Calculated properties

Within GGA-PBEsol, ZnGePAs (I212121) is found to have a computed largest gap near E_F of 0.758 eV and a computed E_gap (HOMO-LUMO) of 0.758 eV.
A neutral S-on-Ge antisite in Sr4GeS5 (I4) (40-atom cell, from the pure elements) was studied in mBEEF (remark: doubtful: it includes the strain energy of another functional's geometry), where its energy of formation equals 2.05 eV.
Neutral antisite magnesium on the silicon sublattice (MgSi) (4-fold site) in Ba₂MgAu₄Si₃ (No. 115) (relative to the pure elements, supercell of 40 atoms) was studied in GGA-PBEsol, where its energy of formation equals 0.05 eV.
HfZr2TiS2O6 (C2) was studied in GGA-PBEsol (remark: doubtful), where its hole conductivity effective mass (directional harmonic mean) equals 0.891 mₑ.
A tellurium atom occupying an antimony lattice site (TeSb) (next to 1 Mo, 1 P and 2 W) in ordered W₀.₅Mo₀.₅PSb (No. 8) (with 8.33% tellurium) was studied in r2SCAN meta-GGA, where its average DOS within approximately ±0.4 eV of the Fermi level equals 0.242 states/eV per atom.
Within EAM (force field), the L12 TiPd₃(311) surface (7.0-Å-thick slab) is found to have a surface energy γ of 1.70 J/m^2.
Hf₂Nb₂Zn (No. 139) was studied in HSE06 hybrid DFT, where its computed bandgap equals 0.00 eV.
A manganese atom occupying an iron lattice site (Mn_Fe) in TaVFe₄ (No. 216) (1 out of 16) was studied in r2SCAN meta-GGA (remark: doubtful: the cell isn't fully relaxed), where its substitutional energy equals 0.30 eV.
Within GGA-PBEsol, Zr₃Au₃Cu₂ (No. 189) is found to have an average DOS within approximately ±0.2 eV of the Fermi level of 1.005 states/eV per atom, a Voigt–Reuss–Hill shear modulus of 48.53 GPa, an E_VRH of 131.3 GPa, a C11 of 226.4 GPa, a C12 of 99.00 GPa and a C13 of 132.7 GPa.
Within r2SCAN meta-GGA, a freestanding sheet of CdCl2-type cobaltous chloride (3-layer stack) is found to have a computed bandgap of 1.48 eV. When CoCl2 (R-3m) is measured, the band gap is 3.9 eV (film, 1 layer, scanning tunnelling spectroscopy at low temperature).
Within r2SCAN+SOC, Nb substituting for Ti in HfTiZn2 (P4/mmm) (1 in 8) (remark: doubtful: it includes the strain energy of another functional's geometry) is found to have a substitutional energy of 0.57 eV.
Within rVV10, a freestanding sheet of InClBr₂ (No. 5) (3-layer stack) is found to have a computed lowest direct bandgap of 2.494 eV.